Simulation summary

Calculations on cubic Ba2ZrHfO6 (Fm-3m) with WC yield a calculated minimum direct band gap of 3.333 eV.

Calculations on trigonal Hf2GeO6 (P-3m1) with PBE0@PBE yield a calculated energy gap of 3.89 eV.

Calculations on monoclinic ordered Hf1.5Zr1.5O (C2) with PBEsol yield a lattice constant a of 9.604 Å, a b-axis lattice constant of 5.547 Å, a unit-cell edge length c of 5.117 Å, a density ρ of 10.25 g cm⁻³, a ⟨d_NN⟩ of 2.229 Å and a conventional unit-cell parameter β of 90.61 degrees.

Calculations on hcp Ag (P63/mmc) (+1.5% biaxial strain in the (0001) plane, other dimensions held) with LDA yield a density of electronic states g(E) within roughly 0.2 eV on either side of the Fermi level of 0.298 states/eV per atom and an average electron speed at the Fermi level of 13.11 10⁵ m/s.

Calculations on D022 MoAl3 with r²SCAN yield a ΔE_f of -0.30 eV atom⁻¹.

With PET-OMat-S (machine-learned potential), we obtain for CuCoNiAl (F-43m) (remark: not the ground state) a lowest zone-center optical phonon frequency (negative if imaginary) of 171.8 cm⁻¹.

With PBEsol, we obtain for rhombohedral FeCo2 (R3m) (+1.5% equibiaxial strain in (10-10)) a density of electronic states g(E) within roughly 0.2 eV on either side of the Fermi level of 1.049 states/eV per atom, a largest on-site spin moment of 2.741 Bohr magnetons and a ⟨σ_∥⟩ (tension positive) of 4.806 GPa.

Calculations on a sheet of GaTe (+2.4% equibiaxial in-plane strain) with PBEsol yield a lowest zone-center optical phonon frequency (negative if imaginary) of 40.35 cm⁻¹.

With r²SCAN, we obtain for A15 Mo3Al (Pm-3n) (+2.4% biaxial strain in the (001) plane) a density of electronic states g(E) within roughly 0.2 eV on either side of the Fermi level of 0.454 states/eV per atom, a strain energy of 25.55 meV atom⁻¹ and a ⟨σ_∥⟩ (tension positive) of 10.94 GPa.

Calculations on rhombohedral LaScB2S6 (R-3) with PBEsol yield an electron band mass of 0.97 m₀.

Experiment gives ZnTe (F-43m) a highest zone-centre phonon of 177 cm⁻¹ (zinc blende, single crystal, 300 K, off-resonance Raman). Calculations on zinc blende ZnTe with PBEsol (remark: without LO-TO splitting) yield a highest Γ-point phonon frequency of 184 cm⁻¹.

With PBE, we obtain for tetragonal Fe6Co6PtNi (P4mm) ((100)-plane biaxial strain: +1%, cell clamped out of plane) a density of electronic states g(E) within roughly 0.4 eV on either side of the Fermi level of 0.852 states/eV per atom, an electron spin polarization in an energy window around E_F of -60.24 %, a largest on-site spin moment of 2.832 Bohr magnetons, a strain energy of 3.102 meV atom⁻¹ and a ⟨σ_∥⟩ (tension positive) of 3.998 GPa.